First-principles data

Compound	Space group	System	experiment	Method	Remark	Result
La4NiO7	C2/m	-	-	PBE+U	-	largest spin moment on one atom 1.710 μB
intermetallic CoPt3Al2	Pmma	-	-	GGA-PBE	-	largest spin moment on one atom 1.380 μB
MnSe2O5	C2/c	-	-	PBE+U	-	largest spin moment on one atom 4.630 μB
vanadium iron oxide (VFeO3)	R-3	-	-	r²SCAN	-	largest spin moment on one atom 4.010 μB
stannite-type Cu2FeSnSe4	-	+1.5% biaxial strain in the (001) plane, other dimensions held	-	HSE03	-	largest spin moment on one atom 3.374 μB
cadmium manganese vanadium oxide (Cd2MnV2O8)	Cmce	-	-	PBE+U	-	largest spin moment on one atom 4.600 μB
potassium thallium vanadium oxide (K5TlV2O7)	Pc	-	-	r²SCAN	-	largest spin moment on one atom 1.010 μB
CrAsP4	Pna21	-	-	GGA-PBE	-	largest spin moment on one atom 0.700 μB
CsCl-type MnPd	-	+0.5% biaxial strain in the (001) plane	unstrained MnPd (CuAuI type, P4/mmm): ordered moment = 4.4 μB (for Mn, 298 K, neutron diffraction)	GGA-PBEsol	doubtful: the cells may differ in a second way, such as a distortion that only some of them made, so their differences needn't come from the stated change	largest spin moment on one atom 3.753 μB
rhombohedral NdOF	-	-1.5% biaxial strain in the (0001) plane	-	GGA-PBEsol	-	largest spin moment on one atom 2.829 μB; energy relative to the unstrained cell 4.889 meV/atom; mean in-plane stress, positive in tension -3.402 GPa
europium tin phosphide (Eu5Sn2P6)	Pbam	-	-	PBE+U	-	largest spin moment on one atom 6.730 μB
rubidium nickel hafnium fluoride (RbNiHfF7)	Cmcm	-	-	PBE+U	-	largest spin moment on one atom 1.860 μB
Rb2CrSn3O9	P63/mmc	-	-	r²SCAN	-	largest spin moment on one atom 2.120 μB
Al4Cr3Sn6	Ama2	-	-	GGA-PBE	-	largest spin moment on one atom 2.590 μB
vanadium chromium carbide (VCr3C4)	Pmmm	-	-	HSE	-	largest spin moment on one atom 2.155 μB
bismuth cobalt aluminum oxide (Bi2CoAlO6)	Pmm2	-2.4% biaxial strain in the (001) plane	-	SCAN	not the ground state	largest spin moment on one atom 2.977 μB
scandium bismuth iron oxide (Sc2BiFeO6)	Cm	-	-	DFT-LDA	-	largest spin moment on one atom 3.785 μB
double perovskite Ba2NiMoO6	-	-	ordered moment = 2.04 μB (for Ni, by neutron diffraction, on a powder)	revTPSS	-	largest spin moment on one atom 1.604 μB
mercury manganese sulfide (HgMnS2)	Cm	on the lattice of CdMnS2	-	GGA-PBEsol	-	largest spin moment on one atom 4.045 μB
Cu2TlSe2O10	C2/m	-1.5% biaxial strain in the (001) plane	-	DFT-LDA	-	largest spin moment on one atom 0.000 μB
intermetallic Fe3Co5	Amm2	-1.2% biaxial strain in the (001) plane	-	GGA-PBEsol	-	largest spin moment on one atom 2.423 μB; energy relative to the unstrained cell 2.292 meV/atom; mean in-plane stress, positive in tension -2.562 GPa
europium lead telluride (EuPbTe2)	R-3m	+1.6% uniaxial strain along [0001]	-	GGA-PBE	-	largest spin moment on one atom 6.640 μB; energy relative to the unstrained cell 0.900 meV/atom; uniaxial stress, positive in tension 0.572 GPa
NiAs-type MnSe	P63/mmc	+1% uniaxial strain along [1-100], other dimensions held	-	GGA-PBE	-	largest spin moment on one atom 4.068 μB; energy relative to the unstrained cell 0.488 meV/atom; uniaxial stress, positive in tension 0.947 GPa
europium tin oxide (Eu2SnO4)	P42/ncm	-	-	PBE+U	-	largest spin moment on one atom 6.730 μB
chromium aluminum sulfide (Cr4AlS8)	F-43m	on the lattice of Mo4AlS8	-	HSEsol	-	largest spin moment on one atom 2.979 μB
spinel CoRh2O4	-	+2% biaxial strain in the (001) plane	CoRh2O4 (Fd-3m): ordered moment = 3.11 μB (for Co, at 4 K, by neutron diffraction, on a powder)	PBEsol+U	-	largest spin moment on one atom 2.650 μB
copper aluminum chromium sulfide (CuAlCr4S8)	F-43m	-	ordered moment = 2.2 μB (for Cr, 2 K, powder neutron diffraction)	GGA-PBE	-	largest spin moment on one atom 2.688 μB
Eu3Ga4Si6	P-3m1	-	-	PBE+U	-	largest spin moment on one atom 6.710 μB
Fe2Pd7Cu19	P4mm	-	-	GGA-PBE	-	largest spin moment on one atom 2.890 μB
yttrium nickel oxide (Y2Ni2O5)	Pbam	-	-	PBE+U	-	largest spin moment on one atom 1.740 μB
SmSbTe	P4/nmm	+1.5% shear strain between [110] and [001]	-	HSE	doubtful: the run may have ended in a false, metastable or unconverged electronic or spin state	largest spin moment on one atom 5.035 μB
intermetallic MnGa4	Im-3m	-3% uniaxial strain along [110], other dimensions held	unstrained MnGa4 (cubic PtHg4 type, Im-3m): ordered moment = 0.8 μB (for Mn, 1.5 K, neutron powder diffraction)	GGA-PBE	-	largest spin moment on one atom 1.110 μB; energy relative to the unstrained cell 9.087 meV/atom; uniaxial stress, positive in tension -5.664 GPa